DFT results

We ran r2SCAN on tetragonal U2RhC2 [I4/mmm] and found that its calculated energy band gap is 0.00 eV. Experiment gives it a band gap of 0 eV (a metal, no gap).
We ran HSE06 on SrMg2Ga2N4 [P4/m] and found that its calculated energy band gap is 2.87 eV.
We ran HSE06+D3 on trigonal AgBi4Te7 [P-3m1] and found that its calculated energy band gap is 0.00 eV.
We ran HSE06 on monoclinic Cd4SiSe6 [Cc] and found that its calculated energy band gap is 1.79 eV. Measurements on Cd4SiSe6 (Cc) find a band gap of 1.95 eV (monoclinic).
When tetragonal Rb5CuO2S [P4/mmm] is calculated with HSE06, the calculated energy band gap is 2.36 eV.
When trigonal Mg2Al2S5 [P-3m1] is calculated with HSE06, the calculated energy band gap is 2.95 eV.
We ran HSE06 on triclinic AuSeO3 [P-1] and found that its calculated energy band gap is 2.29 eV.
We ran HSE06 on monoclinic PbAl2Br8 [C2/m] and found that its calculated energy band gap is 4.44 eV.
We ran an optimally tuned hybrid with spin-orbit coupling on Ga2GeO5 [Pnnm] and found that its calculated energy band gap is 5.59 eV.
When CsPrMnTe3 [Cmcm] is calculated with HSE06 (remark: 4f levels left out), the calculated energy band gap is 2.11 eV.
We ran r²SCAN+rVV10 on cubic Ca3YTi4O12 [Im-3m] and found that its calculated energy band gap is 0.00 eV.
When orthorhombic Ba7SiN6 [Pbcn] is calculated with HSE06, the calculated energy band gap is 1.87 eV.
We ran HSE06 on monoclinic In6Se7 [P21/m] and found that its calculated energy band gap is 0.42 eV. When it is measured, the band gap is 0.34 eV (monoclinic, In6Te7 type, indirect).
We ran HSE06 on rock-salt MgS [Fm-3m] and found that its calculated energy band gap is 3.81 eV.
We ran r²SCANh on tetragonal Ti2SnO6 [P42/mnm] and found that its calculated energy band gap is 3.01 eV.
When trigonal CaBi2O6 [P-31m] is calculated with DD-r²SCANH with spin-orbit coupling, the calculated energy band gap is 3.50 eV.